Calculated properties

[hybrid DFT (HSE06)] C18H13Br3N2O (P-1, no. 2): computed energy gap = 3.29 eV
[hybrid DFT (HSE06)] RuBr2Cl2 (Cmmm, no. 65): computed energy gap = 1.78 eV
[hybrid DFT (HSE06)] cesium phosphide (Cs4P3) (Cmcm, no. 63): computed energy gap = 0.85 eV
[hybrid DFT (HSE06)] TlPd2F5 (Imma): computed energy gap = 2.35 eV
[hybrid DFT (HSE06)] K3U2NpO9 (P-3m1): computed energy gap = 3.10 eV
[DFT (r2SCAN)] CsF3 (cesium trifluoride) (R-3m, no. 166): computed energy gap = 2.79 eV
[DFT (r2SCAN)] K3U2TiS6 (C2/m): computed energy gap = 0.00 eV
[hybrid DFT (HSE06)] defect chalcopyrite manganese thiogallate: computed energy gap = 3.52 eV [measured: band gap = 3.75 eV (single crystal, along c, spectroscopic ellipsometry)]
[DFT (r2SCAN)] americium molybdenum oxide (Am6MoO12) (R-3, no. 148): computed energy gap = 0.00 eV
[hybrid DFT (HSE06)] calcium osmium nitride (Ca2OsN4) (P2_1, no. 4): computed energy gap = 2.59 eV
[hybrid DFT (HSE06)] thallium palladium plutonium sulfide (TlPdPuS3) (Cmcm, no. 63): computed energy gap = 0.51 eV
[r²SCAN+rVV10] C13H14CuN2O6 (P-1, no. 2): computed energy gap = 1.51 eV
[hybrid DFT (HSE06)] CuGePS (R3m, no. 160): computed energy gap = 0.64 eV
[hybrid DFT (HSE06)] Mg3CdPo4 (P-43m, no. 215): computed energy gap = 1.42 eV
[r²SCAN+U] CuMgP2O7 (C2): computed energy gap = 2.22 eV
[DFT (r2SCAN)] barium gallium neptunium oxide (BaGaNpO6) (P312, no. 149): computed energy gap = 1.28 eV
[hybrid DFT (HSE06)] Li2P2Se6 (C2/m, no. 12): computed energy gap = 1.95 eV
[hybrid DFT (HSE06)] Rb3Pb2I2Br5 (I4/mmm): computed energy gap = 2.51 eV
[hybrid DFT (HSE06)] nickel iron fluoride (NiFeF4) (Pnc2, no. 30): computed energy gap = 3.72 eV
[hybrid DFT (HSE06)] La(SeO3)F (P2_1/c, no. 14): computed energy gap = 5.39 eV
[hybrid DFT (HSE06)] orthorhombic barium digermanide: computed energy gap = 0.99 eV [measured: band gap = 1.0 eV (orthorhombic)]
[hybrid DFT (HSE06)] CsGeVI6 (C2): computed energy gap = 0.61 eV
[hybrid DFT (HSE06)] (H3O)ReO4 (P-1, no. 2): computed energy gap = 5.59 eV
[r²SCAN+rVV10] potassium beryllium arsenide (K4BeAs2) (R-3m, no. 166): computed energy gap = 1.31 eV
[hybrid DFT (HSE06)] lanthanum aluminum telluride (LaAlTe3) (C2/m, no. 12): computed energy gap = 1.31 eV
[hybrid DFT (HSE06)] Ti3Ru4Ge (Pmmm): computed energy gap = 0.00 eV
[DFT (r2SCAN)] Hf-Cu-Al compound HfCuAl5 (P4/mmm, no. 123): computed energy gap = 0.00 eV
[hybrid DFT (HSE06)] Li3Cr3GeO8 (R-3m, no. 166): computed energy gap = 4.99 eV
[hybrid DFT (HSE06)] rubidium platinum oxide (Rb4PtO4) (C2/m, no. 12): computed energy gap = 1.49 eV
[hybrid DFT (HSE06)] RbCe(SO4)2·H2O (P2_1/c, no. 14): computed energy gap = 4.80 eV
[hybrid DFT (HSE06)] YSeBr (Pmmn): computed energy gap = 3.22 eV
[hybrid DFT (HSE06)] RuO2 (ruthenium dioxide) (P4_2/mnm, no. 136): computed energy gap = 0.61 eV [measured: band gap = 0 eV (rutile, metallic, no gap)]